Computed values

r2SCAN predicts that K2Mg5In3 (I4/mmm) has a cell volume per atom of 29.0 Å3/atom.

r2SCAN gives ScCoIrSn (F-43m) a cell volume per atom of 16.1 Å3/atom.

r2SCAN predicts that Mg5AgIn4 (P4/mmm) has a cell volume per atom of 21.8 Å3/atom.

r2SCAN predicts that TiNi4Pd (F-43m) has a cell volume per atom of 12.0 Å3/atom.

r2SCAN predicts that RbNi(CN)2Br (I4/mmm) has a cell volume per atom of 20.6 Å3/atom.

r2SCAN+rVV10 gives AgInSnSe3 (Cmcm) a cell volume per atom of 24.8 Å3/atom.

r2SCAN predicts that RhPtCu3 (C2/m) has a cell volume per atom of 12.9 Å3/atom.

r2SCAN predicts that SrMnS2 (P21/c) has a cell volume per atom of 23.3 Å3/atom.

r2SCAN predicts that Au8In3Ga2 (C2/m) has a cell volume per atom of 20.0 Å3/atom.

r2SCAN+U+rVV10 predicts that KMgTiBr6 (Cc) has a cell volume per atom of 31.2 Å3/atom.

r2SCAN+U predicts that Mn2GaCrO6 (P1) has a cell volume per atom of 10.0 Å3/atom.

r2SCAN gives InHf4N2S (P-6m2) a cell volume per atom of 15.5 Å3/atom.

r2SCAN+rVV10 gives Cs3KCdCl6 (R-3c) a cell volume per atom of 33.4 Å3/atom.

r2SCAN+rVV10 gives Ba6SnTe3I2 (C2/m) a cell volume per atom of 44.2 Å3/atom.

r2SCAN predicts that LaMnNiC2 (I-4m2) has a cell volume per atom of 12.4 Å3/atom.

r2SCAN gives RbNa2PO4 (I-42m) a cell volume per atom of 14.5 Å3/atom.

r2SCAN+U gives RaMn2F6 (P-31m) a cell volume per atom of 17.4 Å3/atom.

r2SCAN+U gives Li4FeSbTe2O12 (P1) a cell volume per atom of 10.1 Å3/atom.

r2SCAN+U gives Ba2CuUO6 (I4/m) a cell volume per atom of 14.9 Å3/atom.

r2SCAN predicts that Co6Pt12Cu (R-3) has a cell volume per atom of 14.0 Å3/atom.

r2SCAN gives LaAuSi3 (P2/m) a cell volume per atom of 20.1 Å3/atom.

r2SCAN gives Mg5Rh4Zn (P4/mmm) a cell volume per atom of 15.2 Å3/atom.

r2SCAN+rVV10 gives Ca3SbAs (Cmce) a cell volume per atom of 29.6 Å3/atom.

r2SCAN gives Mg2Zr2Pd3 (R3m) a cell volume per atom of 19.0 Å3/atom.

r2SCAN predicts that TlSm2F7 (Cmmm) has a cell volume per atom of 18.5 Å3/atom.

r2SCAN+rVV10 predicts that C5H7I3N2 (P-1) has a cell volume per atom of 15.7 Å3/atom. When C5H7I3N2 (P-1) is measured, the volume is 15.87 Å³/atom (100 K, diffraction).

r2SCAN+rVV10 predicts that CaPuBr4 (C2/m) has a cell volume per atom of 33.1 Å3/atom.

r2SCAN predicts that BaEuSi (Pnma) has a cell volume per atom of 34.1 Å3/atom.

r2SCAN predicts that Rb2InNp3O12 (C2/m) has a cell volume per atom of 18.1 Å3/atom.

r2SCAN+rVV10 predicts that LaAcBiN (P4/nmm) has a cell volume per atom of 29.0 Å3/atom.

r2SCAN predicts that FrAsP2O8 (P-3) has a cell volume per atom of 14.9 Å3/atom.

r2SCAN predicts that HfVRhAl (F-43m) has a cell volume per atom of 15.8 Å3/atom.